Simulation summary

ordered Ta₀.₅Nb₀.₅O₂ (Pmmm), +1% uniaxial deformation along [010]
functional: DFT (r2SCAN)
mean density of states in a window of roughly ±0.4 eV centred on EF: 0.376 states/eV per atom
strain energy Es: 1.650 meV atom⁻¹
uniaxial normal stress (compression negative): 4.916 GPa

WC (P6₃mc), fixed WN cell
functional: DFT (LDA)
remark: doubtful
mean density of states in a window of roughly ±0.2 eV centred on EF: 0.246 states/eV per atom

MgMnTe2 (P-3m1)
functional: DFT (PBE)
remark: not the ground state
net magnetic moment μ: 1.23 μB per atom

Y₂Sc₃Ga₂N₇ (Imm2)
functional: PET-MAD-S 1.6+D3(BJ) (machine-learned potential)
lowest q = 0 optical phonon frequency ν_opt (minus sign if imaginary): -140.4 1/cm

polar orthorhombic ZrO₂, biaxial ε∥ = -1%, (001) plane
functional: HSE06@PBE
theoretical Eg^dir: 6.002 eV
lab value: unstrained ZrO2 (monoclinic, P21/c): smallest direct gap = 5.3 eV (electron energy loss spectroscopy)

ordered Mo₀.₅W₀.₅Te₂, 2D sheet, ε_biax = -0.75% in plane
functional: HSE06@PBE
electron affinity (EA): 3.19 eV

Al₃AsSb₂ (P3m1)
functional: DFT (PBEsol)
remark: without LO-TO splitting
highest Γ-point phonon frequency: 357 1/cm

ordered GaTe₀.₅Se₀.₂₅S₀.₂₅, 2D sheet
functional: hybrid DFT (HSE06)
remark: doubtful: differences from other cells or methods may come from unequal k-meshes, smearings or other settings
theoretical band gap: 2.40 eV

Y2ScAlO6 (P-6m2), at 3 GPa
functional: DFT (PBEsol)
a-axis length: 3.491 Å
c lattice constant: 11.66 Å
crystal density: 4.665 g/cc
mean nearest-neighbor separation: 1.998 Å
d_min(Y–first shell): 2.243 Å
longest Y bond length in the first coordination shell: 2.257 Å

Au₂O₃I (R-3m), 4 GPa
functional: DFT (PBEsol)
a-axis length: 6.543 Å
c lattice constant: 15.63 Å
crystal density: 9.783 g/cc
mean nearest-neighbor separation: 2.174 Å
d_min(O–first shell): 2.015 Å
longest O bond length in the first coordination shell: 2.242 Å

GeSi₂N₄ (P2₁/m)
functional: optB88-vdW
theoretical band gap: 3.79 eV

HfWO5 (Cm), +1% biaxial strain in the (100) plane, other dimensions held
functional: DFT (PBEsol)
remark: doubtful
electron effective mass m*: 0.73 m_e

Sr₃Hf₂TaO₉ (P4/mmm)
functional: SCAN
remark: doubtful: it includes the strain energy of another functional's geometry
formation energy: -3.52 eV atom⁻¹

Zr₃O (P6₃22), -0.5% uniaxial deformation along [11-20]
functional: DFT (PBE)
volume per atom: 18.0 Å³/atom
lab value: unstrained Zr3O (R-3c): volume = 17.83 Å³/atom (diffraction)

TaSi₄C₅ (Imm2)
functional: PET-MAD-S 1.6 (machine-learned potential)
volume per atom: 11.1 Å³/atom

α-Ge₃N₄, +2% uniaxial deformation along [0001]
functional: DFT (PBE)
electron effective mass m*: 0.23 m_e

ScB7N8 (Cm)
functional: PBE+D3(BJ)
formation energy: -1.12 eV atom⁻¹

Cd3ZnS4 (Pm), +0.5% biaxial strain in the (001) plane
functional: PET-MAD-S 1.6 (machine-learned potential)
strain energy Es: 0.388 meV atom⁻¹
average in-plane stress (σxx + σyy)/2 (tensile > 0): 0.519 GPa

ordered AlP₀.₅As₀.₂₅Sb₀.₂₅ (Pmm2)
functional: DFT (r2SCAN)
theoretical band gap: 0.83 eV

KMn₄O₈ (C2/m)
functional: PBE+U
net magnetic moment μ: 1.00 μB per atom

TiWMo₂Se₆Te₂ (Cm), biaxial ε∥ = -1%, (100) plane
functional: optB88-vdW
mean density of states in a window of roughly ±0.4 eV centred on EF: 0.364 states/eV per atom

Ca₂AuAg (Fm-3m)
functional: DFT (PBE)
volume per atom: 24.9 Å³/atom

Pd3Ag3Sn2 (Pm), on the lattice of Ni3Ag3Sn2
functional: DFT (PBEsol)
mean density of states in a window of roughly ±0.2 eV centred on EF: 0.407 states/eV per atom

ordered Mg₀.₁Cd₀.₁Zn₀.₈O (P3m1), -1% uniaxial deformation along [1-100]
functional: DFT (PBEsol)
strain energy Es: 0.464 meV atom⁻¹
uniaxial normal stress (compression negative): -1.077 GPa

ordered Ba₀.₅Sr₀.₅MnO₃ (P4/mmm)
functional: rSCAN
remark: not the ground state; doubtful: it includes the strain energy of another functional's geometry
formation energy: -2.53 eV atom⁻¹

Ga₇P₆As (R3m), +6.75% shear deformation between [0001] and [1-100]
functional: GFN1-xTB (tight binding)
strain energy Es: 11.35 meV atom⁻¹
τ: 2.419 GPa

Li₂AuSn (F-43m)
functional: optB88-vdW
mean density of states in a window of roughly ±0.2 eV centred on EF: 0.262 states/eV per atom
average Fermi velocity: 10.25 10⁵ m/s

fluorite-type CoSi₂ (Fm-3m), 1.5 GPa
functional: GFN1-xTB (tight binding)
volume per atom: 13.6 Å³/atom
lab value: CoSi2 (Fm-3m) at ambient pressure: volume = 12.87 Å³/atom (diffraction)

HfNiSi₄ (P2/c)
functional: DFT (PBE)
theoretical band gap: 0.00 eV

SiGe (I-4m2), +3% uniaxial strain along [110], other dimensions held
functional: Tersoff (force field)
remark: without LO-TO splitting
highest Γ-point phonon frequency: 488 1/cm
lab value: Si0.5Ge0.5 (diamond-type random alloy, Fd-3m): highest zone-centre phonon = 490 cm⁻¹ (film, 300 K, Raman scattering)

PbB2GeO6 (R-3)
functional: DFT (PBE)
theoretical band gap: 3.52 eV

ordered Mg₀.₅Zn₀.₅O (P3m1), ε_biax = -2.25% in the (0001) plane, all other strains zero
functional: DFT (PBEsol)
theoretical band gap: 1.79 eV
lab value: Mg0.5Zn0.5O (alloy, P63mc): band gap = 4.5 eV (film)